Calculated properties

tetragonal PbTiO3 [P4mm]; r2SCAN+rVV10; shear modulus 53 GPa; Young's modulus 133 GPa; vs expt.: Young's modulus 81 GPa (298 K)
SnPd5Se2 [I4/mmm]; r²SCAN; shear modulus 27 GPa; Young's modulus 66 GPa
VNb2TaTe8 [R3m]; r²SCAN; shear modulus 17 GPa; Young's modulus 41 GPa
V2Si2O7 [Fd-3m]; r²SCAN; shear modulus 178 GPa; Young's modulus 441 GPa
Ru3YB2 [P6/mmm]; r²SCAN; shear modulus 112 GPa; Young's modulus 290 GPa
In3Co2Hf3 [P-62m]; PBEsol; shear modulus 67 GPa; Young's modulus 172 GPa
AlK2F5 [P4/mmm]; r²SCAN; shear modulus 18 GPa; Young's modulus 46 GPa
CoCuS4 [P21/c]; r²SCAN; shear modulus 48 GPa; Young's modulus 124 GPa
Cr11Mo5 [Pm]; LDA; shear modulus 122 GPa; Young's modulus 322 GPa
GaZnAgSe3 [Cm]; r²SCAN; shear modulus 22 GPa; Young's modulus 58 GPa
V2SiC [P63/mmc]; r²SCAN; shear modulus 130 GPa; Young's modulus 326 GPa
InGeTe3 [R-3]; r2SCAN+rVV10; shear modulus 15 GPa; Young's modulus 38 GPa
alpha-As2Te3 [C2/m]; r2SCAN+rVV10; shear modulus 18 GPa; Young's modulus 45 GPa
Sc6As5Te [P63/mmc]; r²SCAN; shear modulus 58 GPa; Young's modulus 143 GPa
CaLa2Se4 [Fd-3m]; r2SCAN+rVV10; shear modulus 11 GPa; Young's modulus 29 GPa
CrAlO3 [C2/c]; r2SCAN+U; shear modulus 75 GPa; Young's modulus 196 GPa
NiAs-type PtBi [P63/mmc]; r²SCAN; shear modulus 32 GPa; Young's modulus 88 GPa
Ni2SbTe [P-6m2]; PBEsol; shear modulus 50 GPa; Young's modulus 131 GPa
Rh; r2SCAN+rVV10; shear modulus 170 GPa; Young's modulus 428 GPa; vs expt.: shear modulus 147.1 GPa (fcc), Young's modulus 373 GPa (mechanical resonance at room temperature)
Ba3As2O8 [R-3m]; r2SCAN+rVV10; shear modulus 40 GPa; Young's modulus 103 GPa
IrLa6O12 [R-3]; r²SCAN; shear modulus 52 GPa; Young's modulus 138 GPa
CdHoCsTe3 [Cmcm]; r2SCAN+rVV10; shear modulus 15 GPa; Young's modulus 37 GPa
Pt8Co3 [C2/m]; r²SCAN; shear modulus 92 GPa; Young's modulus 244 GPa
Ni2Gd2Cl [P-6m2]; r2SCAN+rVV10; shear modulus 17 GPa; Young's modulus 47 GPa
NiCs2Cl5 [P4/mmm]; r²SCAN; shear modulus 9 GPa; Young's modulus 22 GPa
cubic BAs; PBEsol; shear modulus 129 GPa; Young's modulus 296 GPa; vs expt.: shear modulus 128 GPa (cubic), Young's modulus 388 GPa (cubic, single crystal)
Ba2MnReO6 [Fm-3m]; r²SCAN; shear modulus 63 GPa; Young's modulus 165 GPa
TbAl2 [Fd-3m]; r²SCAN; shear modulus 65 GPa; Young's modulus 157 GPa
Al8Mn4Sm [I4/mmm]; r²SCAN; shear modulus 80 GPa; Young's modulus 188 GPa
Ti3NiZnMgO9 [P3]; r2SCAN+U; shear modulus 82 GPa; Young's modulus 214 GPa
GaHf4N2 [Cmcm]; r²SCAN; shear modulus 103 GPa; Young's modulus 263 GPa
Ga2Sc7Te2 [C2/m]; PBEsol; shear modulus 40 GPa; Young's modulus 101 GPa